DFT results

non-SCC DFTB+LJ (tight binding) gives h-BN [P63/mmc] (-2.4% uniaxial strain along [1-100]) an electron effective mass of 0.56 m_0. DFT-PBEsol predicts that hexagonal LiNbF$_3$ [P6$_3$/mmc] has a D$_{calc}$ of 2.998 g/cm³, a ⟨d$_{NN}$⟩ of 1.871 Å, a lattice constant a of 5.634 Å, a c lattice constant of 6.322 Å and a mean Nb-site bond distance (CN = 6) of 2.145 Å. SevenNet-l3i5 (machine-learned potential) predicts that wurtzite GaSb [P63mc] (-1.2% uniaxial strain along [11-20]) has a min. optical phonon freq. at Γ (imag. as negative) of 42.57 cm⁻¹. DFT (LDA) predicts that orthorhombic TaNbO$_5$ [Pmm2] (+1.8% shear strain between [010] and [100]) has a theoretical lowest direct band-gap energy E$_{dir}$ of 2.437 eV. DFT-PBEsol predicts that hexagonal diamond Si has a theoretical VBM–CBM gap of 0.34 eV. Experimentally, it has a band gap of 1.2 eV (4-layer polytype, optical transmission). WC gives rhombohedral Bi$_2$RuFeO$_6$ [R3] a total magnetic moment per atom of 0.40 μB/atom. GW (G0W0 from PBE) predicts that orthorhombic SnGeS$_2$ [Pmn2$_1$] (at 4 GPa) has a theoretical VBM–CBM gap of 0.92 eV. vdW-DF-cx predicts that trigonal Ag$_5$CuSn$_6$ [P$\bar{3}$m1] (-1.5% biaxial strain in the (0001) plane) has an average volume per atom of 22.1 A^3/atom. DFT-PBEsol gives hexagonal Be [P6$_3$/mmc] (+1.6% biaxial strain in the (0001) plane) a density of states N(E) averaged over approximately E$_F$ ± 0.2 eV of 0.064 states/eV per atom and an average of the two in-plane principal stresses (tension taken as positive) of 5.237 GPa. optB88-vdW predicts that MgZnAl4O8 [F-43m] (+1.5% biaxial strain in the (111) plane) has a theoretical lowest direct band-gap energy E$_{dir}$ of 4.403 eV. SCAN predicts that monoclinic ZrTiPd$_2$Si$_4$ [Pm] (+1% biaxial strain in the (100) plane) has a density of states N(E) averaged over approximately E$_F$ ± 0.2 eV of 0.272 states/eV per atom. PBE+D3(BJ) gives monoclinic Mo$_4$Se$_5$Te$_3$ [Pm] (-1.5% biaxial strain in the (001) plane) a longest Mo–neighbour distance in the first coordination sphere of 2.703 Å and a lattice strain Δd/d$_0$ of the (001) planes of 0.724 %. HSE06@PBE gives trigonal WMo$_3$S$_7$Te [P3m1] a theoretical VBM–CBM gap of 0.85 eV. DFT-PBE gives Ag3Ga3Sn2 [Pmm2] (at 1 GPa) a longest Sn–neighbour distance in the first coordination sphere of 3.519 Å and a volume change of -1.799 %. HSEsol predicts that tetragonal TiSi$_2$C$_3$ [I$\bar{4}$m2] (+2% biaxial strain in the (001) plane, other dimensions held) has a theoretical lowest direct band-gap energy E$_{dir}$ of 1.684 eV. MACE-MPA-0+D3(BJ) (machine-learned potential) predicts that MgSnN2 [P3m1] (-1% biaxial strain in the (0001) plane) has a min. optical phonon freq. at Γ (imag. as negative) of 114.1 cm⁻¹.